formula, symmetry, system, experimental value, method, result
Hg4SbF5, "C2, #5", -, -, r²SCAN+rVV10, calculated Kane parameter E_p for the transition across the lowest direct bandgap 5.70 eV
PdAsSe, "C2/c, #15", -, -, r²SCAN+rVV10, magnetic moment 0.00 Bohr magnetons per atom
BaPtBi, "P2_13, #198", "wavelength: 633, thickness: 10", -, DFT (PBEsol), average C_abs/V of a small sphere in water (λ = 700–1350 nm) 6.6 μm² per μm³; imaginary part of the interband dielectric function averaged over 800–2500 nm 22.4
Y2Se3Br, "C2/m, #12", -, -, r2SCAN meta-GGA, DOS effective mass of electrons m_de 3.08 mₑ; minimum directional electron effective mass 0.19 mₑ; interband spacing to the next-higher band at the electron band edge 2.27 eV; hole density-of-states effective mass 1.42 mₑ; hole effective mass in the lightest direction 0.35 mₑ; splitting between the top two valence bands at the VBM 0.18 eV
TlTaWO6, Imma, -, -, "r²SCAN, of the electrons alone, at long wavelengths", refractive index n 2.300; optical anisotropy Δn 0.046
LaAcO2Te, "Cmcm, #63", -, -, r2SCAN meta-GGA, maximum eigenvalue of the hole effective-mass tensor 2.65 mₑ; splitting between the top two valence bands at the VBM 0.99 eV; minimum interband spacing to the next-higher band over near-edge electron states 0.10 eV; minimum energy spacing between the highest and second-highest valence bands near the band edge 0.00 eV; energy separation between the CBM and the opposite-spin conduction band edge 0.00 eV; absolute VBM offset between spin channels 0.00 eV
tetragonal inverse spinel zinc orthogermanate, -, -, "Zn2GeO4 (R-3): bulk modulus = 117.8 GPa (powder, 295 K, synchrotron X-ray diffraction in a diamond anvil cell)", r2SCAN meta-GGA, bulk modulus K 187 GPa
LiSr2TcH6, "Fm-3m, #225", -, -, r²SCAN+rVV10, E_f -0.61 eV per atom
RbNbB6O12, "R-3c, #167", "gap: HSE06, wavelength: 196, thickness: 500", -, r²SCAN+rVV10 with independent particles and HSE06's gap, spread in the absorption edge across light polarizations 0.04 eV; optical absorption coefficient α at 196 nm 81.30 per μm; IPA optical dielectric constant 2.96; Abbe number (ν_d) 39.4
SnIBr (tin(II) bromide iodide), "Pnma, #62", -, -, HSE06 hybrid DFT, calculated bandgap energy 3.00 eV
Mg2In2Te5, "P-3m1, #164", -, -, GW (G0W0@r²SCAN), calculated bandgap energy 1.34 eV
NbAs (niobium monoarsenide), "P-6m2, #187", -, "NbAs (tetragonal, I41md): density = 7.93 g/cm³", r2SCAN meta-GGA, calculated density 7.93 g/cm^3; formation energy with respect to competing phases 6 meV atom⁻¹; D(E_F) 0.18 per eV per atom